{"compound": "zinc-blende SnGe", "method": "r²SCAN", "compression modulus [GPa]": 56}
{"compound": "FeMn₃Zn₄", "space_group": "P4/mmm, tetragonal", "system": "+2% biaxial strain in the (001) plane", "method": "PBE+rVV10L", "total magnetic moment per atom [μB per atom]": 1.34}
{"compound": "Fe₃C", "space_group": "Pnma, orthorhombic", "system": "-1.5% biaxial strain in the (100) plane", "method": "LDA", "electronic density of states near the Fermi level (within about 0.4 eV) [states/eV per atom]": 0.860, "spin polarization ratio near the Fermi energy [%]": -14.20, "maximum site-projected spin moment [Bohr magnetons]": 1.964}
{"compound": "WCo₂Al", "space_group": "Fm3̄m, cubic", "system": "spins ferromagnetic", "method": "SCAN", "remark": "doubtful", "electronic density of states near the Fermi level (within about 0.4 eV) [states/eV per atom]": 0.402, "spin polarization ratio near the Fermi energy [%]": 76.22}
{"compound": "cubic perovskite RbZnF₃", "system": "-1% biaxial strain in the (110) plane", "method": "PBE+D3", "strain energy per atom [meV atom⁻¹]": 1.152, "direction-averaged in-plane stress σ_ip (positive for tension) [GPa]": -1.265}
{"compound": "MoReS₄", "system": "two-dimensional (2D) nanosheet, +3% biaxial strain in its plane", "method": "MACE-MPA-0 (machine-learned potential)", "strain energy per atom [meV atom⁻¹]": 31.76, "mean in-plane 2D stress (positive = tensile) [N/m]": 5.187}
{"compound": "fluorite-type SnO₂", "method": "WC", "mean atomic volume [A^3/atom]": 11.3, "experiment": "SnO2 (P42/mnm): volume 11.92 Å³/atom (diffraction)"}
{"compound": "HfWN₂", "space_group": "P6̄m2, hexagonal", "system": "at 4 GPa", "method": "LDA", "electronic density of states near the Fermi level (within about 0.2 eV) [states/eV per atom]": 0.254, "mean magnitude of the group velocity on the Fermi surface [10⁵ m/s]": 2.905}
{"compound": "NiAs-type TiTe", "method": "GGA-PBEsol", "mean atomic volume [A^3/atom]": 20.4, "experiment": "volume 20.34 Å³/atom (diffraction)"}
{"compound": "SiC", "space_group": "R3m, rhombohedral", "method": "PET-OMat-S (machine-learned potential)", "formation energy [eV per atom]": -0.11, "experiment": "SiC (3C, F-43m): formation enthalpy -62.7 kJ/mol (298 K)"}
{"compound": "Zn₂TeSe", "space_group": "P4̄m2, tetragonal", "system": "+1% biaxial strain in the (100) plane, other dimensions held", "method": "PBEsol+SOC", "theoretical bandgap energy [eV]": 0.43, "experiment": "unstrained ZnSe0.5Te0.5 (alloy, F-43m): band gap 2.12 eV"}
{"compound": "chair graphane (CH)", "system": "+3% shear strain between [11-20] and [1-100]", "method": "SevenNet-0+D3(BJ) (machine-learned potential)", "strain energy per atom [meV atom⁻¹]": 2.631, "τ [GPa]": 4.820}
{"compound": "TaCo₆In", "space_group": "P6₃/mmc, hexagonal", "method": "GGA-PBE", "a [Å]": 5.237, "c [Å]": 8.489}
{"compound": "rhombohedral GeTe", "method": "GGA-PBE", "compression modulus [GPa]": 33, "experiment": "bulk modulus 49.9 GPa"}
{"compound": "Sc2SeTe2", "system": "sheet, +2.4% uniaxial strain in its plane, at right angles to a shortest lattice vector", "method": "HSE", "theoretical minimum direct energy gap [eV]": 1.856}
{"compound": "Bi₂Te₃", "space_group": "Pnma, orthorhombic", "method": "GGA-PBE", "volumetric mass density [g/cm3]": 7.056, "mean nearest-neighbour distance [Å]": 3.002, "a [Å]": 14.00, "unit-cell edge length b [Å]": 4.400, "c [Å]": 12.23, "avg. 1NN shell distance (Te site) [Å]": 3.189, "experiment": "Bi2Te3 (tetradymite, R-3m): density 7.82 g/cm³ (single crystal, 293 K)"}
{"compound": "Mo5Ag", "space_group": "P2/m", "method": "MACE-MPA-0 (machine-learned potential)", "isotropic shear modulus μ (Hill approximation) [GPa]": 73.10, "VRH-averaged elastic modulus E [GPa]": 198.2}
{"compound": "alpha-FeSO₄", "space_group": "Cmcm, orthorhombic", "system": "-1.2% uniaxial strain along [100]", "method": "GGA-PBE", "first-shell O bond distance (max.) [Å]": 1.512, "mean transverse normal strain [%]": 0.501}
{"compound": "HfZr₂Ti₂N₅", "space_group": "R3m, rhombohedral", "system": "+2.4% biaxial strain in the (0001) plane", "method": "optB86b-vdW", "electronic density of states near the Fermi level (within about 0.2 eV) [states/eV per atom]": 0.361}
{"compound": "Mg₂ZnO₃", "space_group": "P3̄m1, trigonal", "system": "+1% uniaxial strain along [0001]", "method": "revPBE+D3(BJ)", "hole effective mass (harmonic mean over directions) [m₀]": 1.084, "strain energy per atom [meV atom⁻¹]": 0.795, "uniaxial stress σ (positive in tension) [GPa]": 2.718}
{"compound": "Ag", "space_group": "Fm3̄m, cubic", "method": "PET-OMat-S (machine-learned potential)", "mean atomic volume [A^3/atom]": 17.9, "experiment": "volume 17.05 Å³/atom (293 K, diffraction)"}
{"compound": "Sn₃Ge₅Se₇Te", "space_group": "Pm, monoclinic", "system": "+1.8% shear strain between [100] and [010]", "method": "rev-vdW-DF2", "hole effective mass (harmonic mean over directions) [m₀]": 0.357, "strain energy per atom [meV atom⁻¹]": 0.994, "τ [GPa]": 0.693}
{"compound": "2H-Ge", "method": "GGA-PBEsol", "remark": "without LO-TO splitting", "highest-frequency Γ mode without LO–TO splitting [cm-1]": 286, "experiment": "highest zone-centre phonon 299 cm⁻¹ (4-layer polytype, powder, Raman)"}
{"compound": "Sr₅V₂Mn₃O₁₅", "space_group": "P1, triclinic", "method": "PBE+U", "mean atomic volume [A^3/atom]": 12.9}